DFT results

According to SevenNet-l3i5 (machine-learned potential), tetragonal La2 O6 Si1 Zn1 in P4/mmm, tetragonal has a volume of 11.5 Å³ per atom.

According to PET-MAD-S 1.6 (machine-learned potential), rhombohedral Al2 N1 P1 in R3m, rhombohedral (+1.5% isotropic strain within the (0001) plane) has a volume of 15.2 Å³ per atom.

According to rigid-ion Morse (force field), Zn2SnO4 in Pbam (+1% biaxial strain in the (001) plane) has a volume of 11.5 Å³ per atom.

Experiment gives InN (P63mc) a volume of 15.39 Å³/atom (diffraction). At the r²SCAN+rVV10 level, rock-salt InN in Fm-3m shows a volume of 12.6 Å³ per atom.

When unstrained Se (P21/c) is measured, the volume is 29.25 Å³/atom (150 K, diffraction). At the DFT (PBEsol) level, Se in Pmma (-0.75% biaxial strain in the (010) plane) shows a volume of 21.8 Å³ per atom.

At the DFT (PBE) level, Al2PAs in R3m shows a volume of 22.2 Å³ per atom.

According to PET-OMAD-S (machine-learned potential), tetragonal niobium monophosphide in I4_1md, tetragonal (under uniaxial strain of -3% in the [110] direction) has a volume of 15.4 Å³ per atom.

According to optB88-vdW, NaLiMg2F6 in Amm2 has a volume of 10.8 Å³ per atom.